How well do first-principles methods describe UB4 (P4/mbm)?

Lattice constant a
- experiment: 7.07 Å (tetragonal)
- experiment: 7.077 Å (D1_e (ThB4 type))
- calculated, DFT-HSE06: 7.098 Å
- calculated, r²SCAN+rVV10: 7.081 Å
- calculated, optB86b-vdW: 7.016 Å
- calculated, revPBE+D3: 6.941 Å
- calculated, DFT-PBEsol: 6.974 Å
- calculated, DFT (LDA): 6.931 Å
- calculated, PBE0: 7.098 Å
- calculated, DFT-r2SCAN: 7.091 Å
- calculated, DFT-PBE: 7.019 Å
- calculated, optB88-vdW: 7.034 Å
- calculated, HSE06+D3: 6.99 Å
- calculated, RPBE: 7.076 Å
- calculated, BEEF-vdW: 7.058 Å
- calculated, vdW-DF2: 7.157 Å

Formation energy
- experiment: -58.7 kcal/mol, or -0.509 eV/atom (formation enthalpy, 298 K)
- experiment: -245.6 kJ/mol, or -0.5091 eV/atom (formation enthalpy, tetragonal, 298 K)
- experiment: -245.6 kJ/mol, or -0.50909 eV/atom (formation enthalpy, 298 K)
- experiment: -245.7 kJ/mol, or -0.5093 eV/atom (formation enthalpy, 298 K)
- calculated, DFT-HSE06: -0.661 eV/atom
- calculated, r²SCAN+D4: -0.569 eV/atom
- calculated, revPBE: -0.516 eV/atom
- calculated, BEEF-vdW, with its ensemble's spread: -0.551 eV/atom
- calculated, DFT-r2SCAN: -0.564 eV/atom
- calculated, DFT-PBE: -0.512 eV/atom
- calculated, r²SCAN+rVV10: -0.554 eV/atom
- calculated, PET-OMATPES (a learned potential that was trained on r²SCAN), at its own relaxed structure and not DFT's: -0.552 eV/atom
- calculated, DFT (LDA): -0.473 eV/atom
- calculated, HSEsol: -0.623 eV/atom
- calculated, BEEF-vdW: -0.552 eV/atom
- calculated, vdW-DF-cx: -0.502 eV/atom
- calculated, PBE0: -0.681 eV/atom
- calculated, vdW-DF2: -0.506 eV/atom

Bulk modulus
- experiment: 194.2 GPa (polycrystal, resonant ultrasound)
- calculated, DFT-r2SCAN: 184 GPa